compound  symmetry  case  observed  functional  remark  result
Al5CoMoTi  P4/mmm  [100] axis strained uniaxially by +0.5%  -  PBE  -  DOS within ~0.2 eV of EF 0.727 states/eV per atom; E_strained − E_unstrained 0.028 meV per atom; applied uniaxial stress (σ > 0 for tension) 0.341 GPa
In2GaN3  I4/mmm  -  -  PBEsol  -  compression modulus 184 GPa
FeMnSr2O6  P4/mmm  -  -  PBEsol  -  DOS within ~0.2 eV of EF 0.301 states/eV per atom; electron spin polarization in an energy window around EF 29.98 %; maximum spin magnetic moment on a single atom 2.822 μB
CSi3  Cm  -  -  LDA  -  DOS within ~0.4 eV of EF 0.225 states/eV per atom
FeSO4 (ferrous sulphate)  Cmcm  -  -  PBEsol  -  total magnetic moment per atom 0.67 μ_B/atom
CuCaOS  Pmmm  at a pressure of 1.5 GPa  -  PBE  doubtful  DOS within ~0.2 eV of EF 0.246 states/eV per atom
CoAl (cobalt monoaluminide)  P2_13  (111)-plane biaxial strain: +3%  -  PBEsol  -  cell volume per atom 12.2 Å³ per atom
CuAl2-type CrSb2  I4/mcm  spins alternating (001) planes  CrSb2 (Pnnm): volume = 22.59 Å³/atom (diffraction)  PBEsol  -  cell volume per atom 18.7 Å³ per atom